Simulation summary

According to r2SCAN+rVV10, InGa2PaCl8 in P2/m has a volume per atom of 30.9 Å^3/atom.
At the r2SCAN+rVV10 level, monoclinic Se1 Te1 Zr1 in C2/m shows a volume per atom of 28.6 Å^3/atom.
According to r2SCAN meta-GGA, MgGa2V3O8 in C2/m has a volume per atom of 10.3 Å^3/atom.
According to r2SCAN meta-GGA, tetragonal Cu2 Lu1 Si2 in I4/mmm has a volume per atom of 15.0 Å^3/atom.
According to r2SCAN meta-GGA, a random substitutional alloy of BaZr0.762Ti0.238O3 in Pm-3m has a volume per atom of 14.4 Å^3/atom.
According to r2SCAN meta-GGA, a random substitutional alloy of Ba0.1Ca0.9MoO4 in I41/a has a volume per atom of 13.3 Å^3/atom.
According to r2SCAN+U, 2H-CuCrO2 has a volume per atom of 10.9 Å^3/atom. When it is measured, the volume is 10.92 Å³/atom (diffraction).
At the r2SCAN meta-GGA level, a random substitutional alloy of V1.5Cr1.5S4 in C2/m shows a volume per atom of 16.6 Å^3/atom.
At the r2SCAN meta-GGA level, VW3 in Fm-3m shows a volume per atom of 15.2 Å^3/atom.
According to r2SCAN meta-GGA, a random substitutional alloy of (Cu0.95P0.05)2O in Pn-3m (remark: The cell didn't keep the structure that is given, since its atoms moved up to 1.1 Å from their sites, so its values are those of a distorted form) has a volume per atom of 12.8 Å^3/atom.
At the r2SCAN meta-GGA level, a random substitutional alloy of Ba0.25Ca0.75Zn2Si2 in I4/mmm shows a volume per atom of 18.6 Å^3/atom.
At the r2SCAN meta-GGA level, a random substitutional alloy of Ni1.5Pd1.5B in Pnma shows a volume per atom of 11.0 Å^3/atom.
At the r2SCAN+U level, a random substitutional alloy of V0.75Ru0.25O2 in Pmma (remark: The cell didn't keep the structure that is given, since the atoms of one kind of site moved 0.13 Å together, so its values are those of a distorted form) shows a volume per atom of 10.1 Å^3/atom.
At the r2SCAN+rVV10 level, a random substitutional alloy of ZrTe2.25S0.75 in P21/m shows a volume per atom of 28.2 Å^3/atom.
According to r2SCAN meta-GGA, a random substitutional alloy of Ti0.25Re0.75 in P63/mmc (remark: The cell didn't keep the structure that is given, since the atoms of one kind of site moved 0.42 Å together, its atoms lie 0.39 Å (rms) from their sites and it was strained by 11%, so its values are those of a distorted form) has a volume per atom of 14.9 Å^3/atom.
According to r2SCAN+rVV10, monoclinic C10H14Cl4CoN4 in C2/c has a volume per atom of 11.3 Å^3/atom.